Computed values

When Dy2Ge6O2Se7 [P-3m1, No. 164] is calculated with Meep, on r²SCAN with the gap of HSE06, the wire-grid polarizer extinction ratio at 365 nm is 35.6 dB and the transmission of the wire grid at 365 nm is 67 %. When K2MgGeO4 [Pca21, No. 29] is calculated with r²SCAN+rVV10, the magnetic moment is 0.00 μ_B/atom. When GaAlSi2As2 [P3m1, No. 156] is calculated with r²SCAN, the mass density is 3.82 g/cc, the signed distance to the hull of all other phases (positive above) is 48 meV atom⁻¹ and the E_coh is 3.90 eV per atom. We ran r²SCAN on NaCl [P63/mmc, No. 194] and found that its V/N is 22.1 Å³/atom. In the lab, NaCl (Fm-3m) shows a volume of 22.43 Å³/atom (298 K, diffraction). We ran Boltzmann equation in r²SCAN, with Ag's mass set to 63.5 on Ag2MgGeTe4 [I-42m] (temperature: 300, mass of: Ag, mass: 63.5) and found that its coherence fraction κ_C/(κ_P + κ_C) at room temperature from r2SCAN BTE calculations with one element's mass modified is 6.55 %, its 4-phonon to total scattering rate ratio τ_4ph⁻¹/τ_tot⁻¹ for heat-carrying modes with one element's mass rescaled (phonon BTE, r2SCAN, 300 K) is 27.3 %, its κ-weighted median phonon MFP at room temperature with mass substitution on one element (Boltzmann transport, r2SCAN meta-GGA) is 26.7 nm, its BTE-calculated LTC along the a axis at room temperature using r2SCAN with one element assigned a different mass is 1.58 W m⁻¹ K⁻¹, its r2SCAN lattice thermal conductivity κ_lat in the b direction at room temperature from the Boltzmann transport equation with one element's mass altered is 1.58 W m⁻¹ K⁻¹ and its lattice thermal conductivity along the c axis at room temperature (BTE, r2SCAN, one element's mass modified) is 1.15 W m⁻¹ K⁻¹. When La3Al2I4 [P3m1, No. 156] is calculated with r²SCAN, the median-to-maximum ratio of the plasma frequencies along the three principal axes is 1, the fraction of incident solar radiation absorbed by a flat surface is 71 %, the visible light transmittance of a film 200 nm thick is 0.00 %, the plasmonic FOM (−Re ε/Im ε) at 555 nm is 0.00, the reflectance at 555 nm is 22 % and the difference in reflectivity between polarization directions at a wavelength of 555 nm is 1 points. When Sn2SiS4 [P21, No. 4] is calculated with r²SCAN+rVV10, the calculated lowest direct bandgap is 2.08 eV. In the lab, Sn2SiS4 (monoclinic, P21/c) shows a band gap of 2.0 eV. We ran HSE on ZnAlSbTe [Pmn21, No. 31] and found that its calculated VBM–CBM gap is 2.18 eV. We ran r²SCAN+rVV10 on Hg6GeTe4S4 [F-43m, No. 216] and found that its formation energy from the elements is -0.16 eV per atom. We ran HSE on Rb6PtGe2O2S6 [P21/c, No. 14] and found that its calculated VBM–CBM gap is 3.26 eV. We ran r²SCAN on the NaPd3H4 (010) surface [Pbam, No. 55] and found that its surface energy γ is 0.62 J/m². When the FeNiSi4 (110) surface [I41/amd, No. 141] (spin polarization neglected) is calculated with r²SCAN, the work function Φ is 4.83 eV. We ran r²SCAN on the CaCu4Cd2 (001) surface [I4/mmm, No. 139] and found that its surface energy γ is 0.99 J/m². We ran r²SCAN on CsBiInCl6 [F-43m, No. 216] and found that its magnetic moment is 0.00 μ_B/atom. We ran HSE on Mg3Ga2SiO8 [P4332, No. 212] and found that its calculated VBM–CBM gap is 5.36 eV. When Ti3Ni2Al [Fd-3m, No. 227] is calculated with GGA-PBEsol, the bulk modulus is 153 GPa. When (OF2)(PF5) [Amm2, No. 38] is calculated with r²SCAN+rVV10, the mass density is 2.27 g/cc, the signed distance to the hull of all other phases (positive above) is 56 meV atom⁻¹ and the E_coh is 3.27 eV per atom. When ZnMn3Al8O16 [P-4m2, No. 115] is calculated with r²SCAN+U, the shear modulus μ is 90 GPa and the modulus of elasticity in tension is 235 GPa. When LiGa3SnP4 [P3m1] (temperature: 300) is calculated with Boltzmann equation in r²SCAN+rVV10, the directionally averaged lattice thermal conductivity κ_L at room temperature from the r2SCAN phonon BTE is 17.22 W m⁻¹ K⁻¹, the lattice thermal conductivity along the least conductive direction at room temperature (dispersion-corrected r2SCAN) is 4.97 W m⁻¹ K⁻¹, the ratio of the largest to the smallest principal lattice thermal conductivity at room temperature in r2SCAN with van der Waals interactions is 4.7, the r2SCAN+vdW average phonon linewidth-to-frequency ratio at room temperature is 2.4 % and the off-diagonal share of the lattice thermal conductivity at room temperature from r2SCAN Boltzmann transport is 0.54 %. When the (20-25) surface of Y2MoRu3 [R-3m] is calculated with r²SCAN, the work function Φ is 3.32 eV. When Y2(CN2)3 [C2/m] is calculated with r²SCAN, the V/N is 12.7 Å³/atom. When SnGe2Te4 [R-3m, No. 166] (start: r²SCAN) is calculated with G0W0@r²SCAN, the excited-electron lifetime at 2 eV from one-shot GW is 17.7 fs, the electron λ_inel (2 eV, G₀W₀) is 9.8 nm, the hot-hole lifetime at 2 eV (G0W0) is 4.4 fs, the hot-hole inelastic mean free path λ_h at 2 eV from one-shot GW is 3.2 nm and the electron λ_inel (5 eV, G₀W₀) is 1.7 nm. When MgZn2Se2S [P3m1, No. 156] is calculated with r²SCAN, the shear modulus μ is 26 GPa and the modulus of elasticity in tension is 68 GPa. When Li2Si [R-3m] is calculated with G0W0@r²SCAN, the excited-electron lifetime at 2 eV from one-shot GW is 5.6 fs, the electron λ_inel (2 eV, G₀W₀) is 3.1 nm, the electron λ_inel (5 eV, G₀W₀) is 1.2 nm, the hot-hole lifetime at 2 eV (G0W0) is 5.4 fs and the hot-hole inelastic mean free path λ_h at 2 eV from one-shot GW is 2.0 nm. We ran r²SCAN on the (102) surface of BaLaAg2O4 [P4/mmm] and found that its work function Φ is 3.35 eV. We ran HSE06+D3 on MoOF4 [P4/n] (window: 700 1400) and found that its position of the strongest Raman peak between 700 and 1400 cm⁻¹ (HSE06) is 1031 cm^-1, its Raman scattering efficiency of the strongest peak in the 700–1400 cm⁻¹ range (HSE06) is 193.6 10⁻⁹ per cm and steradian, its HSE06 differential Raman cross section per unit volume summed over all non-LO lines between 700 and 1400 cm⁻¹ is 247.8 10⁻⁹ per cm and steradian, its area of the most intense Raman band in the 700–1400 cm⁻¹ range as a percentage of the full-spectrum area (HSE06) is 52 % and its ω_max(Γ) in HSE06 without LO-TO splitting is 1036 cm^-1. We ran GGA-PBEsol on the LiScRhSb (110) surface [F-43m, No. 216] and found that its work function Φ is 2.82 eV. When Ta3Re [Immm, No. 71] (spin-orbit: if heavy) is calculated with the Boltzmann equation for a metal (r²SCAN, scaled by Ziman's formula, with PBEsol's spin-orbit correction), the phonon contribution to the electrical resistivity at 77 K (Ziman formula) is 1.69 μΩ cm. We ran Boltzmann equation in the hybrid HSE06 on Ni2(SeO3)F2 [Pnma] (temperature: 300) and found that its mean frequency-normalised phonon linewidth at room temperature from HSE06 Boltzmann transport is 1.68 % and its wave-like tunneling fraction of κ_L at room temperature from the Boltzmann transport equation with HSE06 is 6.74 %. We ran HSE on Mo8BS16Br3 [P-3, No. 147] and found that its calculated lowest direct bandgap is 2.11 eV. We ran r²SCAN+U on Cs2RbFeF6 [Fm-3m, No. 225] (remark: the magnetic order is undecided) and found that its magnetic moment is 0.00 μ_B/atom. We ran r²SCAN+U on Al2TiV2O10 [P-1, No. 2] and found that its V/N is 11.1 Å³/atom.